Simulation summary

Task: estimate the revPBE result for the (10-10) WAl5 surface [P6322] (8.5 Å film).
Answer: calculated band gap 0.00 eV

Task: estimate the DFT-PBEsol result for the (10-11) As3P surface [R-3m] (16.2 Å film).
Answer: electron work function 4.43 eV

Q: What does HSE06@PBE give for the (001) ordered Ge0.5Si0.5O2 surface [P21] (7.0 Å film)?
A: The calculated Eg^dir is 4.859 eV.

Q: What does DFT-HSE06 give for Hf2ZrS2Se4 [P3m1]?
A: The calculated largest energy gap near the Fermi level is 0.869 eV and the calculated energy separation between the highest filled and lowest empty states is 0.869 eV.

Q: What does PET-OMat-S (machine-learned potential) give for ordered Hf0.5Ti0.5N [P-3m1]?
A: The volume per atom is 11.1 Å^3/atom.

Task: estimate the DFT-PBEsol result for ordered Mg0.5Cd0.5Te [P-4m2].
Answer: a-axis lattice constant 4.580 Å and lattice parameter c 6.442 Å

Q: What does DFT-PBE give for the (110) L10 NiFe surface (5.3 Å film)?
A: The mean nearest-neighbor separation is 2.485 Å, the slab thickness between the outermost nuclei is 3.521 Å and the minimum interatomic distance is 2.475 Å.

As measured, InP (P63mc) has a band gap of 1.42 eV (nanostructure, 300 K, photoluminescence).
Q: What does DFT-r2SCAN give for the (10-10) WZ indium monophosphide surface (10.8 Å film)?
A: The calculated Eg^dir is 1.377 eV.

Task: estimate the rev-vdW-DF2 result for a sheet of 1T-HfS2 [P-3m1] (3 layers).
Answer: E_vac − E_CBM 5.38 eV

Task: estimate the PET-OMat-S (machine-learned potential) result for a (010)-oriented surface of FeSb2 (iron diantimonide) [Pnnm] (9.8 Å film).
Answer: surface formation energy 0.87 J m-2

Experiment gives Mg0.5Zn0.5O (alloy, P63mc) a band gap of 4.5 eV (film).
Q: What does PBE0@PBE give for the (110) ordered Mg0.5Zn0.5O surface [P4/mmm] (8.6 Å film)?
A: The calculated Eg^dir is 4.743 eV.

Task: estimate the DFT-PBE result for Zn substituting for Pd in L12 PdCu3 [Pm-3m] (1 in 8).
Answer: a-axis lattice constant 3.723 Å, average bond length at the dopant site (12 nearest neighbors) 2.616 Å and change in cell volume per atom -0.408 %

Task: estimate the DFT-PBE result for a neutral Ni vacancy in SrNi2As2 [I4/mmm] (under +1.2% of biaxial strain in the (001) plane (on the ordered crystal's own axes), 25-atom cell).
Answer: mean outward relaxation of the nearest neighbours around the defect -0.007 Å and maximum host-atom displacement 0.055 Å

In experiments on AlN (wurtzite, P63mc), the electron affinity is 1.9 eV (298 K).
Q: What does SCAN give for the (110) 3C-aluminium nitride surface (6.2 Å film)?
A: The E_vac − E_CBM is 3.13 eV.

Experimentally, HfO2 (phase not stated) has an electron affinity of 2.5 eV.
Q: What does HSE06@PBE give for the (001) rutile hafnium(IV) oxide surface [P42/mnm] (6.4 Å film)?
A: The E_vac − E_CBM is 1.87 eV.

Experimentally, WN (phase not stated) has a work function of 5 eV.
Q: What does DFT (LDA) give for a (10-10)-oriented surface of WN (tungsten mononitride) [P63mc] (10.1 Å film)?
A: The electron work function is 5.24 eV.

Q: What does DFT-PBEsol give for ZrFe6SiGe5 [P-6m2]?
A: The net spin moment is 0.61 Bohr magnetons per atom.

When ZrSiO4 (phase not stated) is measured, the formation enthalpy is -2033 kJ/mol (298 K).
Task: estimate the DFT-r2SCAN result for ZrSiO4 [P2].
Answer: E_form -3.20 eV/atom

Q: What does DFT-HSE06 give for an isolated sheet of GeAsSe [Pnna] (2 layers)?
A: The calculated band gap is 2.44 eV.

Q: What does SCAN give for BaCaPb2Ti4O12 [Amm2] (remark: doubtful: it relaxed to a cell whose proportions differ from the given one's by over 8%)?
A: The volume per atom is 12.8 Å^3/atom.

Q: What does DFT-r2SCAN give for the (11-20) AgAuCuSn surface [P3m1] (4.2 Å film) (remark: doubtful: the k-mesh, or the interpolation on it, may be too coarse)?
A: The density of states within about 0.2 eV of the Fermi energy is 0.336 states/eV per atom.

Q: What does PBE+D3(BJ) give for an isolated sheet of ordered GaSe0.5S0.5 [Cm] (1 layer)?
A: The mean nearest-neighbor separation is 2.379 Å, the thickness between the outermost atoms is 4.901 Å, the a-axis lattice constant is 3.682 Å and the lattice parameter b is 6.367 Å.

Measurements on TiO2 (rutile, P42/mnm) find a mean surface energy of 2.2 J/m² (calorimetry).
Q: What does WC give for the (001) rutile titanium(IV) oxide surface (7.4 Å film) (remark: doubtful: it includes the strain energy of another functional's geometry)?
A: The surface formation energy is 1.80 J m-2.

Q: What does PBE+D3(BJ) give for a sheet of BiScSTe2 [R3m] (1 layer)?
A: The hole conductivity effective mass (directional harmonic mean) is 0.383 m0.